{"formula": "lutetium indium vanadium oxide (LuInV2O8)", "sg": "I-4, no. 82", "xc": "DFT-PBEsol", "mean electronic relative permittivity": 5.661, "long-wavelength refractive index (mean over directions)": 2.379, "birefringence (extraordinary less ordinary index)": -0.134}
{"formula": "F2HNa3", "sg": "Immm, no. 71", "xc": "DFT (LDA)", "mean electronic relative permittivity": 2.274, "long-wavelength refractive index (mean over directions)": 1.508}
{"formula": "Ag3FS", "sg": "R3, no. 146", "xc": "DFT-r2SCAN", "remark": "doubtful", "mean electronic relative permittivity": 6.499, "long-wavelength refractive index (mean over directions)": 2.549}
{"formula": "MgZn5S4Se2", "sg": "P3m1", "case": "-2% biaxial strain in the (0001) plane", "xc": "r2SCAN+D3(BJ)-ATM", "mean electronic relative permittivity": 5.400, "long-wavelength refractive index (mean over directions)": 2.324, "birefringence (extraordinary less ordinary index)": 0.025}
{"formula": "ordered Mg0.4Cd0.6S", "sg": "R-3m, no. 166", "case": "-1% biaxial strain in the (10-10) plane", "xc": "DFT-PBEsol", "remark": "doubtful", "mean electronic relative permittivity": 7.544, "long-wavelength refractive index (mean over directions)": 2.747}
{"formula": "Cd2InKS2Se2", "sg": "Fmm2, no. 42", "xc": "r2SCAN+D3(BJ)", "mean electronic relative permittivity": 5.505, "long-wavelength refractive index (mean over directions)": 2.346}
{"formula": "AgO2Rb5Te", "sg": "P4/mmm, no. 123", "xc": "DFT-PBEsol", "mean electronic relative permittivity": 3.509, "long-wavelength refractive index (mean over directions)": 1.873}
{"formula": "NaCd2InSe2S2", "sg": "Fmm2", "xc": "DFT-PBEsol", "remark": "doubtful", "mean electronic relative permittivity": 6.043, "long-wavelength refractive index (mean over directions)": 2.458}
{"formula": "BaCaO9Sr2Ta2", "sg": "P-3m1, no. 164", "xc": "DFT-PBEsol", "mean electronic relative permittivity": 4.480, "long-wavelength refractive index (mean over directions)": 2.117, "birefringence (extraordinary less ordinary index)": -0.039}
{"formula": "Be3HgS2Se2", "sg": "Cmm2, no. 35", "xc": "DFT-PBEsol", "mean electronic relative permittivity": 7.041, "long-wavelength refractive index (mean over directions)": 2.653}
{"formula": "Br2HK", "sg": "C2/c, no. 15", "xc": "DFT (LDA)", "mean electronic relative permittivity": 2.679, "long-wavelength refractive index (mean over directions)": 1.637}
{"formula": "AgC3FLa2O9", "sg": "P-6m2, no. 187", "xc": "EV93", "mean electronic relative permittivity": 3.346, "long-wavelength refractive index (mean over directions)": 1.829, "birefringence (extraordinary less ordinary index)": -0.210}
{"formula": "Br3ClGeNa2", "sg": "Immm, no. 71", "xc": "DFT-PBEsol", "remark": "doubtful", "mean electronic relative permittivity": 5.621, "long-wavelength refractive index (mean over directions)": 2.371}
{"formula": "HPRa", "sg": "R3m, no. 160", "xc": "DFT-r2SCAN", "mean electronic relative permittivity": 5.551, "long-wavelength refractive index (mean over directions)": 2.356}
{"formula": "F4Rb2S2Te", "sg": "C2/m, no. 12", "xc": "DFT-r2SCAN", "mean electronic relative permittivity": 2.716, "long-wavelength refractive index (mean over directions)": 1.648}
{"formula": "rubidium zinc selenide (Rb2ZnSe2)", "sg": "Ibam, no. 72", "xc": "DFT-PBEsol", "mean electronic relative permittivity": 4.379, "long-wavelength refractive index (mean over directions)": 2.093}
{"formula": "F4Ra4SeTe", "sg": "Cmmm, no. 65", "xc": "DFT-PBEsol", "mean electronic relative permittivity": 4.393, "long-wavelength refractive index (mean over directions)": 2.096}
{"formula": "zinc-blende CdS", "sg": "F-43m, no. 216", "case": "+2.4% uniaxial strain along [111], other dimensions held", "measured": "unstrained CdS (hawleyite, F-43m): refractive index 2.5 (at 589 nm); unstrained CdS (zincblende, F-43m): electronic permittivity 5.27", "xc": "r2SCAN+D4", "mean electronic relative permittivity": 5.526, "long-wavelength refractive index (mean over directions)": 2.351}
{"formula": "ZnY2O4", "sg": "Fd-3m", "xc": "DFT (LDA)", "mean electronic relative permittivity": 4.261, "long-wavelength refractive index (mean over directions)": 2.064, "birefringence (extraordinary less ordinary index)": 0.000}
{"formula": "Be4OSe3", "sg": "P-43m, no. 215", "xc": "DFT-r2SCAN", "mean electronic relative permittivity": 5.487, "long-wavelength refractive index (mean over directions)": 2.342, "birefringence (extraordinary less ordinary index)": 0.000}
{"formula": "Hf2Rh2AsP", "sg": "P-4m2", "xc": "HLE16", "remark": "doubtful", "mean electronic relative permittivity": 16.99, "long-wavelength refractive index (mean over directions)": 4.121}
{"formula": "cesium silver oxide (CsAgO2)", "sg": "C2/c, no. 15", "xc": "AK13", "mean electronic relative permittivity": 3.520, "long-wavelength refractive index (mean over directions)": 1.876}
{"formula": "ZnMg3SeS3", "sg": "Pmm2", "xc": "r2SCAN+D4", "mean electronic relative permittivity": 4.284, "long-wavelength refractive index (mean over directions)": 2.070}
{"formula": "calcium scandium selenide (CaSc2Se4)", "sg": "I422, no. 97", "xc": "DFT-PBEsol", "remark": "doubtful", "mean electronic relative permittivity": 7.860, "long-wavelength refractive index (mean over directions)": 2.804}
{"formula": "Mg3O2Se", "sg": "Immm, no. 71", "xc": "PBEsol+D3(BJ)", "remark": "doubtful", "mean electronic relative permittivity": 4.629, "long-wavelength refractive index (mean over directions)": 2.151}
{"formula": "CsZnSbBrCl5", "sg": "P1", "xc": "DFT-r2SCAN", "mean electronic relative permittivity": 3.048, "long-wavelength refractive index (mean over directions)": 1.746}
{"formula": "NaAg2BiCl6", "sg": "R3", "xc": "DFT-r2SCAN", "mean electronic relative permittivity": 3.658, "long-wavelength refractive index (mean over directions)": 1.913, "birefringence (extraordinary less ordinary index)": -0.044}
{"formula": "lithium magnesium zinc antimonide (Li2MgZnSb2)", "sg": "P-4m2, no. 115", "xc": "SOGGA", "remark": "doubtful", "mean electronic relative permittivity": 12.44, "long-wavelength refractive index (mean over directions)": 3.527}
{"formula": "barium cadmium tin oxide (BaCdSnO4)", "sg": "Pmc2_1, no. 26", "xc": "r2SCAN+D3(BJ)", "mean electronic relative permittivity": 4.093, "long-wavelength refractive index (mean over directions)": 2.023}
{"formula": "La2O2S", "sg": "Pnnm", "measured": "La2O2S (P-3m1): electronic permittivity 4.67; La2O2S (hexagonal, P-3m1): refractive index 2.2 (single crystal)", "xc": "DFT-r2SCAN", "mean electronic relative permittivity": 5.175, "long-wavelength refractive index (mean over directions)": 2.275}
{"formula": "yttrium gallium aluminum phosphide (YGa4AlP6)", "sg": "P3m1, no. 156", "xc": "DFT-r2SCAN", "mean electronic relative permittivity": 8.998, "long-wavelength refractive index (mean over directions)": 3.000}
{"formula": "SeTe2Zn3", "sg": "I-4m2, no. 119", "xc": "DFT-PBEsol", "remark": "doubtful", "mean electronic relative permittivity": 8.772, "mean lattice thermal conductivity at 300 K [W/(m K)]": 11.58, "lattice thermal conductivity across the c axis at 300 K [W/(m K)]": 12.57, "mean lattice thermal conductivity at 300 K with a single isotope of each element [W/(m K)]": 11.99, "long-wavelength refractive index (mean over directions)": 2.962}